First-principles data

α-plumbous oxide (#129) / LDA / calculated lowest direct bandgap: 2.135 eV; vs lab value: smallest direct gap = 2.84 eV (300 K, optical absorption)
Pb2TiSnO6 (I4mm), -1.5% biaxial strain in the (001) plane / MACE-MPA-0 (machine-learned potential) (remark: doubtful: it relaxed to a cell whose proportions differ from the given one's by over 8%) / strain energy: -8.363 meV/atom / direction-averaged in-plane stress σ$_{ip}$ (positive for tension): 4.242 GPa
Ru$_2$NiAl intermetallic (#225) / SevenNet-l3i5 (machine-learned potential) / shear modulus (VRH average): 56.79 GPa / VRH Young's modulus: 157.8 GPa / second-order elastic constant C$_{11}$: 269.7 GPa / second-order elastic constant C$_{12}$: 222.2 GPa / second-order elastic constant C$_{44}$: 100.5 GPa / Voigt-Reuss-Hill Poisson ratio ν$_{VRH}$: 0.390
Al$_2$SiO$_5$ (#15) / HSE06@PBE / calculated lowest direct bandgap: 7.940 eV; vs lab value: Al2SiO5 (Pnma): band gap = 9.1 eV (single crystal, XPS valence edge plus core-level electron energy loss onset)
SiGe5N8 (Pm) / PBEsol (remark: doubtful) / reciprocal of the direction-averaged inverse hole effective mass: 8.609 m_0
MoP (P-6m2), +3.6% uniaxial strain along [11-20] / LDA / density of states within about 0.2 eV of the Fermi energy: 0.446 states/eV per atom / mean carrier speed at the Fermi energy: 5.615 10⁵ m/s
TiHfGe$_2$Si$_2$ (#5), on the lattice of TiTaGe2Si2 / r²SCAN / calculated band gap: 0.00 eV
Pb$_2$Si$_6$C$_7$Ge (#156), -1.2% biaxial strain in the (0001) plane / LDA / volume per atom: 12.9 Å³/atom
PbSiCSn (#156) / PBE / volume per atom: 21.3 Å³/atom
barium aluminum hafnium oxide BaAl$_2$HfO$_6$ (#121) / PBE / reciprocal of the direction-averaged inverse hole effective mass: 0.975 m_0
Sn$_3$PtS$_7$Se (#160), -0.5% uniaxial strain along [0001] / HSE06@PBE / calculated band gap: 1.44 eV
In2Ga2SSe3 (P3m1), -0.5% biaxial strain in the (0001) plane / HSE06@PBE / calculated lowest direct bandgap: 1.219 eV
Mg3ZnO4 (Pm-3m) / PBEsol / total-energy difference E − E_P4/mmm: -2.51 meV/atom
TiAu intermetallic (#221), on the lattice of TiPd / PBE / density of states within about 0.2 eV of the Fermi energy: 1.350 states/eV per atom / mean carrier speed at the Fermi energy: 2.846 10⁵ m/s / electron spin polarization in an energy window around E$_F$: 23.73 % / maximum spin magnetic moment on a single atom: 0.499 Bohr magnetons; vs lab value: unstrained TiAu (orthorhombic Pmma): ordered moment = 0.15 μB (for Ti, neutron diffraction)
FeSbAs (#31), +1% biaxial strain in the (001) plane / LDA / volume per atom: 17.0 Å³/atom
TmFeGe3 (Pm-3m) / PBE / volume per atom: 16.7 Å³/atom